Calculated properties

HfZrS4 (P2/m), +1% biaxial strain in the (100) plane by PBE0@PBE → theoretical minimum direct band gap 2.539 eV
Nb1 O5 Ta1 (Pm), under uniaxial strain of +3% in the [001] direction by DFT-PBE → theoretical bandgap 2.00 eV
Cr1 Li4 O6 V1 (C2/c) by DFT-r2SCAN → net magnetic moment μ 0.25 Bohr magnetons per atom
Al1 Mn2 Zn1 (P4/mmm) by DFT-PBE → net magnetic moment μ 1.27 Bohr magnetons per atom
ScAl2N3 (Cm), +2.4% uniaxial strain along [100] by DFT-PBE → maximum distance from Sc to its first-shell neighbors 2.151 Å, average lateral strain -0.686 %
N4 Sn3 (P31c) by DFT-PBEsol → elastic modulus C33 184.9 GPa, elastic modulus C44 42.39 GPa
Ba2 O6 Ti1 Zr1 (P4/mmm) by vdW-DF-C09 (remark: doubtful: it includes the strain energy of another functional's geometry) → ΔHf -3.68 eV atom⁻¹
hexagonal WC (P-6m2), -4.5% (0001) biaxial strain, out-of-plane dimension fixed by DFT-PBEsol → electronic density of states near the Fermi level (within about 0.2 eV) 0.128 states/eV per atom, strain energy Es 145.5 meV/atom, mean biaxial stress (tension positive) -55.67 GPa
Ti3NiSi4 (Pm) by AM05 → ΔHf -0.67 eV atom⁻¹
Sn (P4/nmm), uniaxial [001] strain of +2%, laterally clamped by WC → electronic density of states near the Fermi level (within about 0.4 eV) 0.545 states/eV per atom
WMoN2I2 (P-6m2), at 5 GPa by DFT (LDA) → volume per atom 14.9 Å3/atom
Ag1 Au1 Cd2 (Fm-3m) by MACE-MPA-0 (machine-learned potential) → minimum optical phonon frequency ω_min at the Γ point (imaginary modes negative) 74.28 1/cm
Ga3 In1 O6 (Cm), at 5 GPa by DFT-PBE → maximum distance from In to its first-shell neighbors 2.195 Å, ΔV/V0 -3.295 %
Pt4 S2 Se3 Te3 (P3m1) by r2SCAN+D3(BJ) → volume per atom 21.7 Å3/atom
SnWO5 (I4mm) by BLYP → volume per atom 19.9 Å3/atom
Cl1 Co2 N1 (P-4m2) by DFT-PBEsol → K0 131 GPa
Al3 In1 P4 (P-43m), under uniaxial strain of +1% in the [001] direction by GFN1-xTB (tight binding) → volume per atom 22.7 Å3/atom
Hf1 Te2 (P6_3mc) by PBE+D3(BJ) → volume per atom 29.2 Å3/atom
wurtzite BeTe (P63mc) by DFT-PBE → theoretical bandgap 2.19 eV [expt.: BeTe (F-43m): band gap = 2.8 eV]
Al1 Ga3 P4 (P-43m), -3% equibiaxial strain in (001) by GFN1-xTB (tight binding) → minimum optical phonon frequency ω_min at the Γ point (imaginary modes negative) 87.36 1/cm
wurtzite MgTe, at 3 GPa by r2SCAN+SOC → volume per atom 31.5 Å3/atom [expt.: MgTe (P63mc) at ambient pressure: volume = 32.42 Å³/atom (diffraction)]
Cl4 Hf1 (P2/c) by PET-OMat-S+D3(BJ) (machine-learned potential) → volume per atom 27.4 Å3/atom [expt.: volume = 27.35 Å³/atom (diffraction)]
Ag3 Pt1 (Pm-3m) by DFT-r2SCAN → volume per atom 16.7 Å3/atom
Mg2 O6 Si1 Sn1 (R3) by DFT (LDA) (remark: doubtful: it includes the strain energy of another functional's geometry) → ΔHf -2.85 eV atom⁻¹
Si3 Sn1 (Cm) by DFT-r2SCAN (remark: doubtful: it includes the strain energy of another functional's geometry) → ΔHf 0.17 eV atom⁻¹
Cs1 K2 (P6_3/mmc), -2% equibiaxial strain in (0001) by DFT-PBEsol → volume per atom 68.6 Å3/atom
Ge1 N8 Si5 (I-4) by DFT (LDA) (remark: without LO-TO splitting) → highest phonon wavenumber at q = 0 (without LO–TO splitting) 951 1/cm
Cd1 Se2 Sn1 (P3m1), using the CdZnSe2 cell parameters by DFT-PBEsol → average nearest-neighbor distance 2.500 Å, mean distance between the tin site and the 4 closest atoms 2.648 Å
B3Ta3N8 (P-6) by DFT-PBEsol → average electron effective mass 1.05 m0
antiperovskite Y3InC, +2.4% equibiaxial strain in (110) by optB88-vdW (remark: without LO-TO splitting) → highest phonon wavenumber at q = 0 (without LO–TO splitting) 323 1/cm
HfS2, sheet by DFT-PBE → E_vac − E_VBM 6.42 eV
HfTiN (Pmn21) by rSCAN (remark: doubtful: it includes the strain energy of another functional's geometry) → ΔHf -1.43 eV atom⁻¹